DFT results

Calculations on monoclinic NaCoZr2F11 (C2/m, no. 12) with r2SCAN+U yield a volume per atom of 14 Å³ per atom. In the lab, it shows a volume of 13.98 Å³/atom (293 K, diffraction).
With r2SCAN, we obtain for RbCrI3 (Pnma) a volume per atom of 37 Å³ per atom. Measurements on RbCrI3 (C2) find a volume of 37.65 Å³/atom (diffraction).
Calculations on tetragonal Zn2GaPN4 (I-4, no. 82) with r2SCANh yield a volume per atom of 11 Å³ per atom.
With PBE, we obtain for monoclinic Si(TeO3)2 (P21/c, no. 14) a volume per atom of 14 Å³ per atom.
Calculations on cubic Ti2MoZn (Fm-3m, no. 225) with r2SCAN yield a volume per atom of 15 Å³ per atom.
Calculations on orthorhombic BaOs2O6 (Cmmm, no. 65) with r2SCAN yield a volume per atom of 14 Å³ per atom.
With r2SCAN, we obtain for TiNbC2 (R-3m) a volume per atom of 11 Å³ per atom.
With r2SCANh, we obtain for monoclinic cobalt trifluoride (CoF3) (C2/c, no. 15) a volume per atom of 12 Å³ per atom. Measurements on CoF3 (R-3c) find a volume of 12.09 Å³/atom (diffraction).
Calculations on tetragonal AgZn2BS4 (I-42m, no. 121) with r2SCANh yield a volume per atom of 18 Å³ per atom.
Calculations on Ba2Mn2Sn3Sb2 (P4mm) with r2SCAN yield a volume per atom of 31 Å³ per atom.
Calculations on AlBS3 (Cc) with HSEsol yield a volume per atom of 17 Å³ per atom.
Calculations on monoclinic Hg2NiPdS4 (C2/c, no. 15) with r2SCAN+rVV10 yield a volume per atom of 20 Å³ per atom.
Calculations on orthorhombic CsCoFeO4 (P2221, no. 17) with r2SCAN+U yield a volume per atom of 20 Å³ per atom.
With r2SCAN+rVV10, we obtain for orthorhombic Bi2CoO2F4 (Cmce, no. 64) a volume per atom of 13 Å³ per atom.
With r2SCAN+rVV10, we obtain for orthorhombic RaBaI3 (Cmc21, no. 36) a volume per atom of 46 Å³ per atom.
With r2SCAN, we obtain for monoclinic La2Be2TiO7 (P21, no. 4) a volume per atom of 13 Å³ per atom.
Calculations on monoclinic antimony pentoxide (Sb2O5) (C2/c, no. 15) with r2SCAN yield a volume per atom of 12 Å³ per atom. Experiment gives Sb2O5 (C2/c) a volume of 11.37 Å³/atom (diffraction).
With r2SCAN, we obtain for Ni5CuGaGe (Pmm2) a volume per atom of 11 Å³ per atom.
Calculations on tetragonal Ti4Nb3Ga2 (I4/mmm, no. 139) with r2SCAN yield a volume per atom of 17 Å³ per atom.
Calculations on Li8ZrO6 (R-3) with r2SCAN yield a volume per atom of 9 Å³ per atom.
With r2SCAN+rVV10, we obtain for trigonal Li2Ca3Zn2As4 (P-3m1, no. 164) a volume per atom of 20 Å³ per atom.
Calculations on triclinic AuPS4 (P-1, no. 2) with PBE yield a volume per atom of 36 Å³ per atom.
Calculations on orthorhombic Cs5CuNi2O8 (Immm, no. 71) with r2SCAN+U yield a volume per atom of 23 Å³ per atom.
Calculations on LaEu2UN4 (Fmm2) with r2SCAN yield a volume per atom of 17 Å³ per atom.